Calculated properties

At the HSE level, Li2PdSe2 (#36) shows a calculated band gap Eg of 1.09 eV. At the r²SCAN level, Mn3Cu2Ag3 (#71) (lattice parameters set to Mn3Cu2Zn3 values) shows a calculated band gap Eg of 0.00 eV. According to DD-PBE0, C8H8Br4 (#14) (at p = 1 GPa) has a calculated band gap Eg of 5.54 eV. According to DD-RSH-CAM, RaMgSbH (#156) (lattice parameters set to RaMgAsH values) has a calculated band gap Eg of 2.37 eV. According to vdW-DF-C09, Ag4Zn2Si2SeSTe6 (#1) has a calculated band gap Eg of 0.19 eV. At the HSE level, BaScAuTe3 (#63) (-0.8% (001) biaxial strain) shows a calculated band gap Eg of 0.91 eV. At the LC-ωPBE level, C18H12F4 (#2) shows a calculated band gap Eg of 6.67 eV. In the lab, MnGe (P213) shows a band gap of 0 eV (a metal, no gap). According to HSE12s, B20-type manganese monogermanide has a calculated band gap Eg of 0.00 eV.